DFT-r2SCAN run on LaNbRh2Bi2 (#31) finished: volume = 24 Å3/atom
r²SCAN+rVV10 run on Rb2ThSe3 (#12) finished: volume = 34 Å3/atom
DFT-r2SCAN run on Hf6GaP2 (#189) finished: volume = 18 Å3/atom
DFT-r2SCAN run on Zr2WNi (#123) finished: volume = 18 Å3/atom
DFT-r2SCAN run on RbHgAlF6 (P312) finished: volume = 18 Å3/atom
DFT-r2SCAN run on YAg2ScS4 (#10) finished: volume = 21 Å3/atom
DFT-r2SCAN run on Sr3Ag2O5 (#71) finished: volume = 15 Å3/atom
DFT-r2SCAN run on NbNi2B2 (#36) finished: volume = 10 Å3/atom
DFT-r2SCAN run on Co2NiZnN (#123) finished: volume = 10 Å3/atom
DFT-r2SCAN run on LaMgSi (#139) finished: volume = 25 Å3/atom
r²SCAN+rVV10 run on Sb2AsS4Cl (#12) finished: volume = 24 Å3/atom
DFT-r2SCAN run on Hf5Co2Au (#140) finished: volume = 18 Å3/atom
DFT-r2SCAN run on Lu5In3 (#193) finished: volume = 27 Å3/atom
r²SCAN+U run on Li4FeCr3O8 (C2/m) finished: volume = 9 Å3/atom
r²SCAN+rVV10 run on La10Al5Br4 (#140) finished: volume = 30 Å3/atom [measured: volume 29.56 Å³/atom (293 K, diffraction)]
DFT-r2SCAN run on Fe6AlB2 (#71) finished: volume = 10 Å3/atom
r²SCAN+U run on Ba4Cu6F19 (#197) finished: volume = 14 Å3/atom
r²SCAN+U run on Li6NiBr8 (#225) finished: volume = 22 Å3/atom
r²SCAN+rVV10 run on Bi2Se4Cl7 (#2) finished: volume = 28 Å3/atom
r²SCAN+rVV10 run on ZnAu2Cl8 (C2/c) finished: volume = 25 Å3/atom
DFT-r2SCAN run on Ca3Y3MgS8 (#166) finished: volume = 23 Å3/atom
r²SCAN+rVV10 run on As2OS2 (#1) finished: volume = 21 Å3/atom
r²SCAN+rVV10 run on CsMgUSe3 (P21/m) finished: volume = 34 Å3/atom
DFT-r2SCAN run on Y2MoRu3 (#166) finished: volume = 18 Å3/atom